Calculated properties

| Formula | Symmetry | System | Functional | Volume [Å3/atom] | experimental value |
|---|---|---|---|---|---|
| Al$_3$Th | P6$_3$/mmc | - | r2SCAN meta-GGA | 21 | - |
| CdSiN$_2$ | Pmc2$_1$ | - | r2SCAN meta-GGA | 12 | - |
| rhombohedral Sn$_2$K$_2$O$_3$ | - | - | HSE06 hybrid DFT | 22 | volume = 21.28 Å³/atom (diffraction) |
| Sc$_{10}$S$_{13}$F | Pm | no spin | r2SCAN meta-GGA | 19 | - |